Crystal	Symmetry	Case	Theory	Remark	Result	experiment
La3GaSe6	Cmc21, orthorhombic	-	hybrid DFT (HSE06)	-	computed band gap 2.52 eV	-
CaMnSe2	P-4m2, tetragonal	-	DFT (r2SCAN)	-	density 3.54 g/cm³; energy above competing phases 189 meV/atom; cohesive energy 4.03 eV/atom	-
Ba3ZnGa	Cmcm	-	DFT (PBEsol)	-	logarithmic mean energy of the phonons that couple 7.7 meV; product of λ and the phonons' mean square energy 30 meV²	-
NbOF3	P212121, orthorhombic	-	r²SCAN+D4	-	density 4.21 g/cm³; energy above competing phases -20 meV/atom	-
Sr3As4	Fdd2, orthorhombic	-	strained cells' stresses (r²SCAN)	-	longitudinal modulus, as AMSET was given it 74 GPa	-
V3Zn	Pm-3n, cubic	-	DFT (r2SCAN)	-	shear modulus 64 GPa; Young's modulus 166 GPa	-
Y4ThAs5	I4/m, tetragonal	-	phonons alone in r²SCAN, at 300 K	-	mean free path of electrons at 300 K in r2SCAN 17.2 nm	-
anti-K2NiF4-type Ca4Bi2O	-	-	the Bethe-Salpeter equation for an X-ray absorption spectrum (on r²SCAN's bands)	-	cross-section at the first peak of the O K edge by the Bethe-Salpeter equation 2.52 Mb	-
Li2PtO2	Immm, orthorhombic	-	HSE06+D3	-	net magnetic moment 0.00 μB per atom	-
LiSiB	P63mc, hexagonal	-	DFT (r2SCAN)	-	density 2.45 g/cm³; energy above competing phases 110 meV/atom; cohesive energy 4.25 eV/atom	-
LaFe2Ge2	I4/mmm, tetragonal	-	DFT (r2SCAN)	-	density 7.18 g/cm³; energy above competing phases 43 meV/atom; cohesive energy 4.64 eV/atom; states at Fermi level 0.55 per eV per atom	-
pyrochlore Nd2Zr2O7	-	-	hybrid DFT (HSE06)	4f levels left out	computed band gap 5.12 eV	-
Zr2Ni	I4/mcm, tetragonal	-	DFT (PBEsol)	-	shear modulus 25 GPa; Young's modulus 69 GPa	Zr2Ni (I4/mcm): Young's modulus = 76.82 GPa (polycrystal, film, nanoindentation)
In5Te6	C2/m, monoclinic	-	r²SCAN+rVV10, with independent particles	-	film's extinction coefficient k at 193 nm 1.69; film's refractive index n at 193 nm 1.34	-
ZnGa3ON3 (160) surface	Pmn21, orthorhombic	-	DFT (r2SCAN)	-	surface energy 1.75 J/m²	-
SrCaFeTaO6	P21, monoclinic	-	DFT (r2SCAN)	with a line 84% as strong at 181 cm⁻¹	frequency of the strongest infrared line 200 cm⁻¹	-
Li2NiIn (111) surface	F-43m, cubic	spin polarization neglected	r²SCAN+rVV10	-	surface energy 0.93 J/m²	-
Sr2PtN2 (211) surface	I4/mmm, tetragonal	-	DFT (r2SCAN)	-	surface energy 0.81 J/m²	-
ferberite (FeWO4)	P2/c	-	r²SCAN+U	-	computed Kane energy of the transition across the least direct gap 0.00 eV; computed height of the onset of absorption above the band gap 0.27 eV; birefringence at 589 nm 0.286; refractive index at 589 nm 2.63	refractive index = 2.4 (ferberite, at 671 nm)
Na6CdCl8	Fm-3m, cubic	-	Boltzmann equation in the hybrid HSE06	-	mean width of the phonons, as a share of their frequency, at 300 K by the Boltzmann equation in HSE06 6.64 %	-
W2Fe3Si	P63/mmc, hexagonal	-	DFT (r2SCAN)	-	net magnetic moment 1.22 μB per atom	-
ZnGeAsP	Cc, monoclinic	temperature: 300	DFT (r2SCAN)	-	lattice thermal conductivity along c at 300 K by the Boltzmann equation in r2SCAN 21.32 W/(m K)	-
Pt3Ge2	Cmcm, orthorhombic	-	DFT (r2SCAN)	-	shear modulus 54 GPa; Young's modulus 149 GPa	-
EuB2S4	P21/c, monoclinic	-	DFT (r2SCAN)	-	formation energy -1.07 eV per atom	-
Y5Si3H (10-12) surface	P63/mcm, hexagonal	-	DFT (r2SCAN)	-	surface energy 1.15 J/m²	-
Sc3AuO (101) surface	I4/mcm, tetragonal	-	r²SCAN+rVV10	-	work function 4.12 eV	-
ordered Ba0.75Sr0.25O (110) surface	Pm-3m, cubic	-	DFT (r2SCAN)	-	surface energy 0.62 J/m²	-
Pr2BiN	P4/nmm, tetragonal	-	r²SCAN+rVV10, with independent particles	-	film's extinction coefficient k at 365 nm 1.90; film's refractive index n at 365 nm 2.97	-
SrIn2As2	P63/mmc	(0001) surface	r²SCAN+rVV10	-	surface energy 1.00 J/m²	-
NaAs	P212121	-	hybrid DFT (HSE06)	-	computed least direct gap 1.21 eV; density 3.34 g/cm³; energy above competing phases -38 meV/atom	-
Sc2SBr2	R-3m	-	r²SCAN+D4	-	net magnetic moment 0.00 μB per atom	-
Cd3(PO4)2	P21/c, monoclinic	-	the Bethe-Salpeter equation for an X-ray absorption spectrum (on r²SCAN's bands)	at one of O's 8 sites	cross-section at the first peak of the O K edge by the Bethe-Salpeter equation 0.95 Mb	-